Within r2SCAN+rVV10, NaSc2HfO2N2 (R-3m) is found to have a calculated band-gap energy of 0.00 eV.
RbTaN2 (I-42d) was studied in r2SCAN, where its calculated band-gap energy equals 2.81 eV. In the lab, RbTaN2 (Pbca) shows a band gap of 2.5 eV (powder, diffuse reflectance).
Cs3VO4 (Pnma) was studied in HSE06, where its calculated band-gap energy equals 5.41 eV.
VTeOF7 (Cm) was studied in r2SCAN+rVV10, where its calculated band-gap energy equals 3.19 eV.
Within HSE06, Sn3W4S11 (P-3) is found to have a calculated band-gap energy of 1.15 eV.
LiBO2 (P21) was studied in HSE06, where its calculated band-gap energy equals 7.15 eV. When LiBO2 (P21/c) is measured, the optical gap is 7.56 eV (vacuum-UV transmission cutoff).
CsTa3O8 (Cmcm) was studied in HSE06, where its calculated band-gap energy equals 4.78 eV.
Within HSE06, InSbOS2 (Pnma) is found to have a calculated band-gap energy of 1.68 eV.
Within PBEsol, Zr3InN (Pm-3m) is found to have a calculated band-gap energy of 0.00 eV.
Within r2SCAN, KSr2BiTi4O12 (P4mm) is found to have a calculated band-gap energy of 2.75 eV.
Within HSE06, CaAl2SiS6 (P4/ncc) is found to have a calculated band-gap energy of 4.33 eV.
Within HSE06, SrIr2O6 (C2/m) is found to have a calculated band-gap energy of 1.35 eV.
Nb2O5 (C2/m) was studied in HSE06, where its calculated band-gap energy equals 4.14 eV. Experimentally, Nb2O5 (amorphous) has a band gap of 3.4 eV.
MgBe2Sc2Ti2O10 (P21/c) was studied in HSE06, where its calculated band-gap energy equals 4.91 eV.
Within r2SCAN, Li2NdAgBi (P4/nmm) (remark: 4f levels left out) is found to have a calculated band-gap energy of 0.00 eV.
Within PBEsol, NdLu3Ti4O14 (R32) (remark: 4f levels left out) is found to have a calculated band-gap energy of 3.00 eV.
PbSb3OSe3SF (C2/m) was studied in HSE06+D3, where its calculated band-gap energy equals 1.38 eV.
Within r2SCAN, AlTi4N5 (I4/mmm) is found to have a calculated band-gap energy of 0.00 eV.
Within HSE06, RbTlZnSiTe4 (I222) is found to have a calculated band-gap energy of 2.17 eV.
Within HSE06, Be2Al3BS8 (P-4) is found to have a calculated band-gap energy of 3.72 eV.
Y4Pt4O13 (Imm2) was studied in DD-r2SCANH with spin-orbit coupling, where its calculated band-gap energy equals 1.35 eV.
HfRu3C (Pm-3m) was studied in r2SCAN, where its calculated band-gap energy equals 0.00 eV.
Ir2Si3 (P63/mmc) was studied in r2SCAN, where its calculated band-gap energy equals 0.00 eV.
Within HSE06, CsTaTe3 (P63/mmc) is found to have a calculated band-gap energy of 0.00 eV.